First-principles data

- YTaO4 (P21, monoclinic): PBE volume per atom 12 Å3/atom [observed: YTaO4 (P2/c): volume = 12.21 Å³/atom (diffraction)]